Calculated properties

Crystal	Symmetry	System	Functional	Remark	Result	measured
AgAlZn₂	I4̄m2, tetragonal	-	PBEsol	-	elastic stiffness c13 71.93 GPa; elastic stiffness c33 139.6 GPa; elastic stiffness c44 2.21 GPa; Drude ħω_p (rms average over x, y and z) 9.086 eV; free-carrier plasma energy in the ab plane 9.391 eV; ħω_p,c 8.442 eV	-
CaHMgP	R3̄m, rhombohedral	+1% equibiaxial strain in (112̄0)	MACE-MPA-0 (machine-learned potential)	without LO-TO splitting	maximum zone-center phonon frequency (no LO-TO splitting) 1081 cm-1	-
Sc2PbSnO6	R3	+3% biaxial strain in the (0001) plane, other dimensions held	PBEsol	without LO-TO splitting	maximum zone-center phonon frequency (no LO-TO splitting) 596 cm-1	-
NiWB2	Pm	-	PET-OMat-S (machine-learned potential)	-	largest normal-mode wavenumber at the simulation cell's Brillouin-zone center 740.5 cm-1; alloy formation enthalpy from the Cmcm parent compounds WB and NiB 60.54 meV per atom	-
molybdenum	-	+1.6% equibiaxial strain in (111)	PBEsol	-	intrinsic resistivity at 300 K 5.7 μΩ cm	unstrained Mo (Im-3m): resistivity 5.6 μΩ cm (293 K, wire)
calcium pyrovanadate	P1̄, triclinic	-	PBEsol	-	formation energy from the elements -2.84 eV atom⁻¹	formation enthalpy -3083 kJ/mol, or -2.905 eV/atom (298 K, Kubaschewski's thermochemical tables)
BeCu2SnSe4	I-4	-	r2SCAN-L	-	volume per atom 21.8 Å3/atom	-
AlMoTi₂	P4/mmm, tetragonal	-	WC	-	volume per atom 15.8 Å3/atom	-
GaPtV₂	P4/mmm, tetragonal	-	RPA@r2SCAN	-	formation energy from the elements -0.47 eV atom⁻¹	-
CoFeTa₄	I422, tetragonal	+1.5% shear, axes [110] and [001]	SevenNet-0 (machine-learned potential)	without LO-TO splitting	maximum zone-center phonon frequency (no LO-TO splitting) 239 cm-1	-
Al₂As₃B₂P	Cm, monoclinic	-	PBEsol+D3	-	conduction-band effective mass 0.28 m0	-
FeSn₄	I4/mmm, tetragonal	-	HSE12s	-	volume per atom 22.5 Å3/atom	-
Ga₂InN₄Sc	P3m1, trigonal	at a pressure of 3 GPa	BEEF-vdW	-	calculated minimum vertical band gap 1.135 eV	-
F₆NO₂Pd	Cmmm, orthorhombic	at a pressure of 1.5 GPa	PBEsol+SOC	-	net spin moment 0.10 Bohr magnetons per atom	-
copper(I) perrhenate	I4̄, tetragonal	-	HSE06	-	formation energy from the elements -1.22 eV atom⁻¹	-
Ti2RuAl3	P3m1	-	PET-OMAD-S (machine-learned potential)	doubtful: the cell is unstable against strain in DFT	elastic stiffness c44 41.54 GPa; ν (Hill average) 0.350; longitudinal sound velocity vl (polycrystalline) 5.821 km s⁻¹; transverse sound velocity vt of the polycrystalline aggregate 2.794 km s⁻¹; Debye temperature from elastic wave velocities 374.8 K	-
AsGa₄P₂Sb	P3m1, trigonal	+2% strain applied along the [11̄00] axis	GFN1-xTB (tight binding)	-	lowest zone-centre optic mode frequency (negative when imaginary) 29.48 cm-1	-
IrMgNiSc	F4̄3m, cubic	-	HSE06	-	bulk modulus 136 GPa	-
Pb₄SSe₄Sn	R3m, rhombohedral	-	PBEsol	-	formation energy from the elements -0.52 eV atom⁻¹	-
Co₂GeLi	Fm3̄m, cubic	-	PBEsol	-	bulk modulus 174 GPa	-
CSi₁₁	P3m1, trigonal	-	r2SCAN	-	density of electronic states g(E) within roughly 0.4 eV on either side of the Fermi level 0.060 states/eV per atom	-
MgZnCdO3	P1	-	DD-r2SCANH	-	calculated band-gap energy 3.08 eV	-
AtO₂Sb	Cmcm, orthorhombic	+1% equibiaxial strain in (001)	rVV10	-	energy difference ΔE with respect to the unstrained lattice 1.713 meV per atom; mean in-plane stress (negative in compression) 1.264 GPa	-
F₆LiMoNa₂	Fm3̄m, cubic	-	HISS	-	conduction-band effective mass 0.61 m0	-
ordered Ga₀.₂Al₀.₈N	Imm2, orthorhombic	+1% [100] uniaxial strain, lateral dimensions fixed	r2SCANh	-	calculated minimum vertical band gap 4.501 eV	-
BrCl₅GeRbTl	Imm2, orthorhombic	-	PET-OMAD-S (machine-learned potential)	-	transverse sound velocity vt of the polycrystalline aggregate 1.298 km s⁻¹; Debye temperature from elastic wave velocities 144.1 K	-
AlIr₂SiSr₂	P4mm, tetragonal	-	MACE-MPA-0 (machine-learned potential)	-	shear modulus (VRH average) 32.70 GPa; isotropic Young's modulus in the Voigt–Reuss–Hill (VRH) scheme 78.74 GPa; elastic stiffness c11 126.1 GPa; elastic stiffness c12 32.64 GPa; elastic stiffness c13 23.26 GPa; elastic stiffness c33 43.54 GPa	-
CuRhTe₄	P2/m, monoclinic	at a pressure of 4 GPa	r2SCAN	without LO-TO splitting	maximum zone-center phonon frequency (no LO-TO splitting) 227 cm-1	-
BiI₆KSr	P312, trigonal	-	PBEsol	without LO-TO splitting	maximum zone-center phonon frequency (no LO-TO splitting) 136 cm-1	-
MgO₅Ta₂	Cmcm, orthorhombic	-	r2SCAN	-	volume per atom 14.0 Å3/atom	-
AlNi₂	Cmc2₁, orthorhombic	at a pressure of 2.5 GPa	optB86b-vdW	-	density of electronic states g(E) within roughly 0.2 eV on either side of the Fermi level 0.732 states/eV per atom	-
AlN	Fm-3m	-	HSE06+BSE	-	589 nm refractive index with excitonic contributions included 2.367	AlN (wurtzite, P63mc): refractive index 2.15 (300 K, infrared)